TbCr4Al8 [I4/mmm, #139] | r²SCAN | compression modulus 98 GPa
Heusler ErAg2In | r²SCAN | compression modulus 90 GPa
Ba3Pb2(BO3)3Cl [C222_1, #20] | r²SCAN | compression modulus 55 GPa
SrAgP2O7 [P2_1/c, #14] | r²SCAN | compression modulus 63 GPa
indium(III) oxide (In2O3) [Pbca, #61] | r²SCAN | compression modulus 177 GPa; vs lab value: bulk modulus 189 GPa (powder, synchrotron XRD in a diamond anvil cell)
Fe2P-type barium iodide | r2SCAN+rVV10 | compression modulus 26 GPa
Sc2GeTe [R-3m, #166] | r²SCAN | compression modulus 72 GPa
SrV3O9 [C2221] | r²SCAN | compression modulus 29 GPa
YRuGa4 [Pmma, #51] | r²SCAN | compression modulus 106 GPa
TmNiIn [P-62m, #189] | r²SCAN | compression modulus 99 GPa
Rh4Sn3Sb [Pm, #6] | r²SCAN | compression modulus 137 GPa
La3Re2O10 [C2/m] | r²SCAN | compression modulus 133 GPa
V10Si6N [P-31m, #162] | r²SCAN | compression modulus 214 GPa
CaAu2Ga2 [I4/mmm, #139] | r²SCAN | compression modulus 81 GPa
BaMn(SO4)2 [R-3, #148] | r2SCAN+U | compression modulus 58 GPa
ordered Ta0.5Nb1.5Ni [Fmm2, #42] | r²SCAN | compression modulus 210 GPa
Sr2ZnGaN [P2_1/m, #11] | r²SCAN | compression modulus 43 GPa
Cs7O [P-6m2] | r²SCAN | compression modulus 2 GPa
NbAu [Cmme] | r²SCAN | compression modulus 166 GPa
YZrAs2 [R-3m, #166] | r²SCAN | compression modulus 103 GPa
Pt2InBi2 [P2_1/m, #11] | r²SCAN | compression modulus 69 GPa
Sc2MgZn16 [R3m, #160] | r²SCAN | compression modulus 94 GPa
TlDySe2 [R-3m] | r2SCAN+rVV10 | compression modulus 47 GPa
Nb2SnB [P6_3/mmc, #194] | r²SCAN | compression modulus 160 GPa
Mn5Co6Sb [Immm, #71] | r²SCAN | compression modulus 196 GPa
BaSe2F10 [C2/c] | r2SCAN+rVV10 | compression modulus 30 GPa
Zr2Pd2GaSb [I-42d] | r²SCAN | compression modulus 130 GPa
BaCu2F6 [P2_1/m, #11] | r²SCAN | compression modulus 50 GPa
RhTi2Te4 [C2/m, #12] | r²SCAN | compression modulus 66 GPa
ordered Sr0.25Ca0.75MnO3 [Pm, #6] | r2SCAN+U | compression modulus 191 GPa
Mg3Zn4Ga4 [Immm] | r²SCAN | compression modulus 62 GPa
Mg14CoBi [P-6m2, #187] | r²SCAN | compression modulus 42 GPa